DFT results

According to Boltzmann equation in r²SCAN, with C's mass set to 48, orthorhombic C4 Hf6 Pt1 in Cmcm (temperature: 300, mass of: C, mass: 48.0) (remark: without scattering by electrons; metallic, and in good metals electrons carry most of the heat; the lattice part leaves out scattering by electrons, so may be too high) has a r2SCAN lattice thermal conductivity κ_lat in the b direction at room temperature from the Boltzmann transport equation with one element's mass altered of 10.77 W/(m·K) and a r²SCAN Boltzmann transport lattice thermal conductivity κ_lat along c at room temperature with an artificial mass for one element of 7.06 W/(m·K).
At the r²SCAN, of the electrons alone, at long wavelengths level, kesterite Ag2ZnSiS4 shows an optical birefringence of 0.081 and a refractive index (RI) of 2.433.
According to Boltzmann equation in the hybrid HSE06, orthorhombic Mg1 O4 Te1 in Pbcn (temperature: 300) has a mean phonon thermal conductivity at room temperature from Boltzmann transport with the HSE06 hybrid functional of 6.88 W/(m·K), a lattice thermal conductivity along the least conductive direction at room temperature (BTE, HSE06) of 5.52 W/(m·K), a κ_L anisotropy (max/min) at room temperature from the HSE06 phonon BTE of 1.65, a HSE06-BTE average phonon linewidth normalized by frequency at room temperature of 1.39 % and a wave-like tunneling fraction of κ_L at room temperature from the Boltzmann transport equation with HSE06 of 5.07 %.
At the HSE06 level, orthorhombic ordered Sc0.5Al0.5N in Pmc2_1 shows a calculated minimum vertical gap between the valence and conduction bands of 4.30 eV, a density ρ of 3.43 g/cm3 and an energy relative to competing phases of 195 meV per atom.
At the r2SCAN level, a (001) slab of triclinic O8 Sn1 Zr3 in P1 shows a surface formation energy of 1.37 J m⁻².
According to r²SCAN+rVV10, orthorhombic Ge1 S2 Sc3 in Immm has a width of the photon-energy interval showing hyperbolic behaviour of 0.00 eV, a metric chroma (C*) of 3, a lightness in CIE L*a*b* colour space of 69, a color coordinate a* of -2, a yellowness (b*) of 2 and a smallest eigenvalue of the plasma frequency tensor of 4.00 eV.
At the Boltzmann equation in the hybrid HSE06 level, BaSrCoN2 in C2/m (temperature: 300) shows a HSE06-BTE average phonon linewidth normalized by frequency at room temperature of 3.43 % and a wave-like tunneling fraction of κ_L at room temperature from the Boltzmann transport equation with HSE06 of 6.08 %.
According to HSE06, InGa3O6 in Cm has a calculated band gap E_g of 3.72 eV. In experiments on In0.5Ga1.5O3 (alloy, monoclinic beta-Ga2O3 type (dominant), C2/m), the band gap is 4.55 eV (film).
At the a learned potential, harmonic, on a structure that the potential relaxed and DFT didn't level, Na2Ge(OH)6 in P-3 shows a minimum optical mode frequency at Γ from a machine-learning force field (MLFF, imaginary modes negative) of 126 cm-1, a maximum phonon frequency at Γ from a machine-learned interatomic potential (no NAC) of 3750 cm-1, a lowest phonon frequency at cell-doubling wavevectors from a machine-learning potential (negative if imaginary) of 62 cm-1, a largest imaginary phonon frequency from a machine-learning potential (given as negative, 0 if none) of 0 cm-1, a highest phonon frequency from a machine-learned interatomic potential of 3790 cm-1 and a mean phonon frequency ⟨ω⟩ (MLIP) of 912 cm-1.
According to r2SCAN, orthorhombic Co9 Ge4 H2 in Fmm2 has a site magnetic moment (max.) of 1.34 Bohr magnetons, a magnetization of 0.00 T, a magnitude of the spin polarization at the Fermi level of 0.00 % and a ferromagnetic stabilization energy relative to the lowest competing magnetic order of -4 meV per magnetic atom.
At the the bands' velocities (r²SCAN, with PBEsol's spin-orbit correction) level, orthorhombic Au7 Cs3 in Cmmm shows a bare plasma frequency from the r2SCAN functional, after any correction for spin-orbit effects of 2.67 eV.
According to r2SCAN, orthorhombic Gd1 O3 V1 in Pnma has an average volume per atom of 11.4 A^3/atom.
At the r²SCAN+rVV10 level, a (0001) slab of trigonal N1 Y2 in P-3m1 shows a work function of 4.01 eV.
At the r²SCAN, for the best-conducting or the mean polarisation level, hexagonal Nb1 Se4 W1 in P-6m2 shows a photon energy for an interband contribution of 1 to the imaginary permittivity (light polarized along the best-conducting direction or polarization-averaged) of 0.62 eV and a lowest plasmon excitation energy (polarization-averaged or polarized along the best-conducting direction) of 0.59 eV.
According to r2SCAN, orthorhombic Fe7 Ni5 in Cmmm has an E_f of -0.04 eV atom⁻¹.
According to G₀W₀@PBEsol, full-Heusler Pd2MnSn has a G0W0/PBEsol hot-electron lifetime at 2 eV of 2.3 fs, an electron IMFP at 2 eV from PBEsol-based G0W0 of 1.2 nm, an electron IMFP at 5 eV from PBEsol-based G0W0 of 1.2 nm, an inelastic lifetime τ of 2 eV holes from PBEsol-based G0W0 of 6.7 fs, a hole inelastic mean free path at 2 eV (G0W0 on top of PBEsol) of 1.2 nm and a ratio of majority-spin to minority-spin electron inelastic mean free paths at 2 eV (G0W0 on PBEsol) of 9.9.
According to rev-vdW-DF2, orthorhombic NaCl·H2O in Pmma has a density ρ of 1.79 g/cm3 and an energy relative to competing phases of 18 meV per atom.
At the harmonic phonons (r²SCAN+U, with PBEsol+U's Born charges) level, rhombohedral In3 O6 V1 in R-3 shows a lowest q = 0 optical phonon wavenumber at the r2SCAN+U level (negative for an unstable mode) of 86 cm-1, a highest zone-centre mode frequency from r²SCAN+U, neglecting LO–TO splitting of 663 cm-1, a lowest phonon frequency at cell-doubling wave vectors (r2SCAN+U, negative if imaginary) of -128 cm-1, a wavenumber of the largest imaginary mode at the r²SCAN+U level (written as negative, 0 if absent) of -128 cm-1 and a phonon ω_max (r2SCAN+U) of 669 cm-1.
At the r2SCAN level, triclinic Bi1 O4 Ti1 in P-1 shows a phononic thermal conductivity κ_ph parallel to the crystallographic a axis at room temperature from the BTE at the r2SCAN level of 3.29 W/(m·K), a b-axis κ_l at room temperature obtained by solving the BTE with the r²SCAN functional of 2.72 W/(m·K), a r2SCAN BTE lattice thermal conductivity along c at room temperature of 2.85 W/(m·K), a phonon mean free path at which the normalized cumulative κ_L reaches 0.5 (BTE with r2SCAN, T = 300 K) of 31.7 nm, an isotope-pure κ_ph at room temperature, averaged over directions (BTE, r2SCAN) of 2.97 W/(m·K) and a 4-phonon to total scattering rate ratio for heat-carrying modes (phonon BTE, r2SCAN, 300 K) of 8.7 %.
According to r2SCAN, Zn2Ni3SbO8 in R-3m has a compression modulus of 178 GPa.
At the r²SCAN, from the optical spectrum level, Sr2MgOsO6 in I4/m shows an intraband plasma frequency of 1.93 eV.
According to PBEsol+DMFT at 600 K with no U on the anions and a fixed double counting, paramagnetic, CuFeO3 in R-3 (double counting: fixed, bands: pbesol, kelvin: 600, wavelength: 633) (remark: as a metal, which may be false) has a first plasmon energy from dynamical mean-field theory, for the best-conducting or mean polarisation of 6.42 eV.
At the Boltzmann equation in r²SCAN level, monoclinic Cu2 Ge1 S3 Se1 Zn1 in Cm shows a r2SCAN BTE coherent share of κ_lat at room temperature of 1.76 %, a κ_L anisotropy (max/min) at room temperature from the r²SCAN phonon BTE of 1.18, a lattice thermal conductivity along the least conductive direction at room temperature (BTE, r2SCAN) of 6.72 W/(m·K), a mean phonon Γ/ω (r2SCAN, 300 K) of 2.4 % and an isotropic average of the lattice thermal conductivity tensor at room temperature (Boltzmann transport, r2SCAN meta-GGA) of 7.19 W/(m·K).
According to rev-vdW-DF2, orthorhombic Al1 Ga2 N3 in Cmc2_1 has a magnetic moment of 0.00 Bohr magnetons per atom.